DFT results

| compound | space group | case | functional | remark | result | observed |
|---|---|---|---|---|---|---|
| rhombohedral Al5P3As2 | #160 | in the Ga5P3As2 lattice | vdW-DF-C09 | - | calculated band gap 1.26 eV | - |
| trigonal GeSi3C3Sn | #156 | - | PET-MAD-S 1.6 (machine-learned potential) | doubtful: it includes the strain energy of another functional's geometry | energy of formation 0.23 eV/atom | - |
| Ca2PbO4 | Pbam | - | PBE+D3(BJ) | doubtful: it includes the strain energy of another functional's geometry | energy of formation -2.26 eV/atom | - |
| orthorhombic Li4MoRu3P4 (lithium molybdenum ruthenium phosphide) | #38 | - | MACE-MPA-0 (machine-learned potential) | without LO-TO splitting | top optical phonon 425 cm-1 | - |
| tetragonal MgO (magnesium oxide) | #136 | - | PET-OMat-S (machine-learned potential) | - | bulk modulus 106 GPa | MgO (magnesiowustite): bulk modulus = 160 GPa (isothermal) |
| tetragonal TiNiCuZn intermetallic | #99 | - | r2SCAN | doubtful: it includes the strain energy of another functional's geometry | energy of formation -0.21 eV/atom | - |
| trigonal Al3PAs2 | #156 | under biaxial strain of +2.4% in the (0001) plane | PBEsol | - | energy relative to the unstrained cell 12.58 meV/atom; mean in-plane stress, positive in tension 3.727 GPa | - |
| orthorhombic CsKCl2 (cesium potassium chloride) | #63 | in the CsAgCl2 lattice | SCAN | - | calculated smallest direct gap 5.285 eV | - |
| orthorhombic PbCd2S3 (lead cadmium sulfide) | #65 | - | SevenNet-l3i5 (machine-learned potential) | - | lowest optical phonon at the zone centre (negative if imaginary) -102.8 cm⁻¹ | - |
| tetragonal InGaO3 (indium gallium oxide) | #140 | pressure: 12 GPa | PBEsol | - | volume 10.1 Å³/atom | InGaO3 (P63/mmc) at ambient pressure: volume = 11.42 Å³/atom (diffraction) |
| trigonal MgAl2CGe | #156 | - | r2SCAN | - | lattice constant a 3.748 Å; lattice constant c 6.296 Å; density 3.531 g/cm³; mean distance to the nearest neighbour 2.276 Å; shortest distance from C to its first shell of neighbours 2.062 Å; longest distance from C to its first shell of neighbours 2.189 Å | - |
| W2MoN3 | Amm2 | -1% biaxial strain in the (001) plane | r2SCAN | - | density of states within about 0.2 eV of the Fermi level 0.491 states/eV per atom; mean in-plane stress, positive in tension -8.451 GPa | - |